{"compound": "HgMn6O13", "space_group": "P-1", "method": "r2SCAN+U", "remark": "the magnetic order is undecided", "maximum magnetic moment on an individual atom [μB]": 2.72, "μ_0M_s [T]": 0.29, "absolute value of the spin polarization at E_F [%]": 37, "ferromagnetic stabilization energy relative to the lowest competing magnetic order [meV per magnetic atom]": -9}
{"compound": "UPt7Hg2", "space_group": "C2/m", "method": "r2SCAN", "maximum magnetic moment on an individual atom [μB]": 1.13, "μ_0M_s [T]": 0.00, "absolute value of the spin polarization at E_F [%]": 0.00, "ferromagnetic stabilization energy relative to the lowest competing magnetic order [meV per magnetic atom]": -8}
{"compound": "LiTiO2", "space_group": "Fd-3m", "method": "r2SCAN", "maximum magnetic moment on an individual atom [μB]": 0.51, "μ_0M_s [T]": 0.00, "absolute value of the spin polarization at E_F [%]": 0.00, "ferromagnetic stabilization energy relative to the lowest competing magnetic order [meV per magnetic atom]": -8}
{"compound": "Tc5CoIr2", "space_group": "Amm2", "method": "r2SCAN", "maximum magnetic moment on an individual atom [μB]": 1.18, "μ_0M_s [T]": 0.00, "absolute value of the spin polarization at E_F [%]": 0.00, "ferromagnetic stabilization energy relative to the lowest competing magnetic order [meV per magnetic atom]": -29}
{"compound": "Ni11Ir24In", "space_group": "Pmmm", "method": "r2SCAN", "remark": "the magnetic order is undecided", "maximum magnetic moment on an individual atom [μB]": 0.32, "μ_0M_s [T]": 0.04, "absolute value of the spin polarization at E_F [%]": 2}
{"compound": "GdBO3", "space_group": "Pnma", "method": "r2SCAN", "remark": "the magnetic order is undecided", "maximum magnetic moment on an individual atom [μB]": 6.88, "μ_0M_s [T]": 0.00, "ferromagnetic stabilization energy relative to the lowest competing magnetic order [meV per magnetic atom]": 0.0, "experiment": "GdBO3 (C2/c): saturation moment per atom = 1.32 μB (powder, 2 K, magnetisation saturated in 9 T)"}
{"compound": "Fe13Ga3", "space_group": "Amm2", "method": "r2SCAN", "maximum magnetic moment on an individual atom [μB]": 2.79, "μ_0M_s [T]": 2.03, "absolute value of the spin polarization at E_F [%]": 43, "ferromagnetic stabilization energy relative to the lowest competing magnetic order [meV per magnetic atom]": 108}
{"compound": "YMn3SnB", "space_group": "P6/mmm", "method": "r2SCAN", "maximum magnetic moment on an individual atom [μB]": 2.56, "μ_0M_s [T]": 0.87, "absolute value of the spin polarization at E_F [%]": 32, "ferromagnetic stabilization energy relative to the lowest competing magnetic order [meV per magnetic atom]": 29}